AuTaNbSb3 (I212121) by LDA (remark: doubtful: it includes the strain energy of another functional's geometry) → energy of formation -0.09 eV per atom
BaSrSnS4 (I4mm) by r²SCAN → energy of formation -1.52 eV per atom
Zr5NbSi4 (P4/m) by r²SCAN → energy of formation -0.92 eV per atom
SrLaPt2P2 (P-3m1) by PBEsol → energy of formation -1.27 eV per atom
NiBiNO (P4/nmm) by LDA (remark: doubtful: it includes the strain energy of another functional's geometry) → energy of formation -0.40 eV per atom
Ga5N2As3 (R3m) by r²SCAN → energy of formation -0.20 eV per atom
Sr4AgAu2Bi (R-3m) by PET-OMat-S (machine-learned potential) → energy of formation -0.67 eV per atom
Zr2Ir3CuSi4 (P-4m2) by optB86b-vdW → energy of formation -0.76 eV per atom
FeInSi2 (Cmcm) by r2SCAN-L (remark: doubtful: it includes the strain energy of another functional's geometry) → energy of formation 0.07 eV per atom
Ti6W5Ru (Immm) by HSE06 (remark: doubtful: it includes the strain energy of another functional's geometry) → energy of formation 0.00 eV per atom
TiIr7 (Fm-3m) by LDA → energy of formation -0.37 eV per atom
RhNiAgTi3 (Amm2) by MACE-MPA-0 (machine-learned potential) → energy of formation -0.31 eV per atom
Y2FePt3Si4 (P-4m2) by SevenNet-l3i5 (machine-learned potential) → energy of formation -1.01 eV per atom
La3Ag2NiGa2Sn (Cm) by r²SCAN → energy of formation -0.52 eV per atom
TiAg (R-3m) by RPA@PBEsol (remark: doubtful: it includes the strain energy of another functional's geometry) → energy of formation 0.17 eV per atom [lab value: TiAg (P4/nmm): formation enthalpy = -3.199 kJ/mol (powder, direct synthesis calorimetry)]
Pb4SnSeTe4 (I4/mmm) by SevenNet-l3i5 (machine-learned potential) → energy of formation -0.40 eV per atom
C6H9GaF3NO (P21/c) by r2SCAN+D4 (remark: doubtful: it includes the strain energy of another functional's geometry) → energy of formation -0.74 eV per atom
CsNa2VSe4 (I-42m) by PBEsol → energy of formation -0.91 eV per atom
BaSrPt2Ge6 (Amm2) by r2SCAN+SOC → energy of formation -0.66 eV per atom
cubic perovskite BaMoO3 by PBEsol → energy of formation -2.49 eV per atom [lab value: formation enthalpy = -1234 kJ/mol, or -2.558 eV/atom]
Ag2Sn3PbAs6 (P1) by PBEsol → energy of formation 0.06 eV per atom
ScNiC2 (P4/nmm) by r²SCAN → energy of formation -0.44 eV per atom
AuIn3As2Se2 (P-4m2) by PET-MAD-S 1.6 (machine-learned potential) → energy of formation -0.37 eV per atom
CdSiS (P3m1) by r2SCAN+rVV10 → energy of formation -0.02 eV per atom
Rb2LiCdF6 (Fm-3m) by r²SCAN → energy of formation -2.59 eV per atom
MgCdGe2O4 (Pmm2) by r2SCAN+D3(BJ) → energy of formation -1.46 eV per atom
Pb3P4 (P-43m) by PET-OMat-S (machine-learned potential) → energy of formation 0.37 eV per atom
Sr3Ta2ZrO9 (P-3m1) by r²SCAN → energy of formation -3.27 eV per atom
TaSe5 (Cmcm) by LDA (remark: doubtful: it includes the strain energy of another functional's geometry) → energy of formation -0.41 eV per atom
Ta2NbSiC4 (P3m1) by TM → energy of formation 0.04 eV per atom
Fe7SnAl4 (P-3m1) by MACE-MPA-0 (machine-learned potential) → energy of formation -0.17 eV per atom
BaAuP (I-4m2) by LDA → energy of formation -0.89 eV per atom